First-principles data

DFT (r2SCAN) run on rhombohedral Fe5TiSi2 (R-3m) finished: magnetization M = 0.50 μB/atom
hybrid DFT (HSE06) run on orthorhombic MgAl2O4 (magnesium aluminate) (Imma) finished: magnetization M = 0.00 μB/atom
DFT-PBEsol run on tetragonal Cu3Ir5Sc8Ba2 (I4/mmm) finished: magnetization M = 0.00 μB/atom
DFT (r2SCAN) run on Mn3AlC (Cmcm) finished: magnetization M = 1.62 μB/atom; vs lab value: Mn3AlC (Pm-3m): net moment 0.72 μB/atom (extrapolated to 0 K, from the saturation magnetisation, on an induction-melted alloy)
DFT (r2SCAN) run on CsThIr4Ge4 (P4/mmm) (remark: the magnetic order is undecided) finished: magnetization M = 0.07 μB/atom
r²SCAN+U run on monoclinic Fe2Sr3O6 (Cc) finished: magnetization M = 0.00 μB/atom
r²SCAN+U run on triclinic Bi3YO6 (P-1) finished: magnetization M = 0.00 μB/atom
r²SCAN+rVV10 run on Ni12Sb3As2 (P2/m) finished: magnetization M = 0.00 μB/atom
DFT (r2SCAN) run on tetragonal ZrY2NaKSb2Cl2 (P4/nmm) finished: magnetization M = 0.00 μB/atom
r²SCAN+U run on monoclinic IrAl2Cu3O6 (C2/m) finished: magnetization M = 0.00 μB/atom
DFT (r2SCAN) run on Y3InAs2Te2 (P63/mmc) finished: magnetization M = 0.00 μB/atom
DFT (r2SCAN) run on monoclinic CuNiY3Lu3Ge4 (P2/c) (remark: the magnetic order is undecided) finished: magnetization M = 0.12 μB/atom